Q: What does PBE give for the (11-20) facet of Ca2N (dicalcium nitride) in R-3m (9.0 Å film)?
A: The density of states N(E) averaged over approximately E_F ± 0.2 eV is 0.342 states/eV per atom.

Q: What does PBE give for the (110) facet of inverse Heusler Mn2CoSi in F-43m (6.0 Å film) (remark: doubtful)?
A: The surface energy is 2.43 J/m².

Task: estimate the PET-OMat-S (machine-learned potential) result for the (10-10) facet of AuFeTe2 in P-3m1 (7.2 Å film).
Answer: surface energy 0.25 J/m²

Task: estimate the PBE result for the (100) facet of PtGe2 (platinum digermanide) in Pnnm (5.8 Å film).
Answer: density of states N(E) averaged over approximately E_F ± 0.2 eV 0.627 states/eV per atom

Task: estimate the PET-OMat-S (machine-learned potential) result for V3MoCo4Si4 in P-43m.
Answer: Hill shear modulus 98.96 GPa, Young's modulus E in the Hill approximation 253.9 GPa, maximum zone-centre vibrational frequency of the computational cell 392.6 cm-1 and energy relative to the composition-weighted average of VCoSi and MoCoSi in their F-43m forms -28.21 meV per atom

Task: estimate the HSE06@PBE result for the (100) facet of t-hafnium oxide (3.5 Å film).
Answer: E_vac − E_VBM 7.17 eV

Task: estimate the r2SCAN result for a Sn atom occupying a Hf lattice site (Sn_Hf) (site 2 of 2) in Hf2ZrSe3Te3 in P3m1 (1 in 8).
Answer: density of states N(E) averaged over approximately E_F ± 0.4 eV 0.181 states/eV per atom

Task: estimate the PBE result for a S atom occupying an As lattice site (S_As) in AlIn2P2As in I-4m2 (1 in 5).
Answer: computed largest E_g near the Fermi energy 0.651 eV and computed energy of the lowest unoccupied state relative to the highest occupied state 0.000 eV

Experimentally, bulk SiO2 (P42/mnm) has an optical gap of 8.75 eV (single crystal, 290 K, optical absorption threshold).
Q: What does HSE06@PBE give for the (110) facet of stishovite (silica) in P42/mnm (5.9 Å film)?
A: The computed min. direct gap is 6.155 eV.

Q: What does PBE give for the (010) facet of AuAlS3 in Cc (22.5 Å film)?
A: The computed band gap is 0.27 eV.

Q: What does PBE0 give for antifluorite potassium sulfide?
A: The computed largest E_g near the Fermi energy is 4.042 eV and the computed energy of the lowest unoccupied state relative to the highest occupied state is 4.042 eV.

Task: estimate the PBEsol result for a (11-20) slab of Ge3C (about 7 Å thick).
Answer: electron affinity 4.35 eV

Task: estimate the PET-OMat-S (machine-learned potential) result for Co2TiSnO6 in R3.
Answer: speed of sound (shear waves, polycrystal) 3.235 km s⁻¹ and Debye temperature from elastic constants 482.9 K

Task: estimate the PBE result for Hg substituting for Al in ScAlN2 in R-3m (1 in 8) (remark: doubtful).
Answer: substitutional energy 7.47 eV

Q: What does HSE06@PBE give for the (111) facet of cubic barium fluoride (7.2 Å film)?
A: The E_vac − E_VBM is 8.95 eV.

In the lab, CoSi2 (Fm-3m) shows a formation enthalpy of -24.6 kcal/mol, or -0.356 eV/atom (298 K).
Q: What does LDA give for fluorite-type CoSi2 in Fm-3m (remark: doubtful: it includes the strain energy of another functional's geometry)?
A: The enthalpy of formation is -0.60 eV atom⁻¹.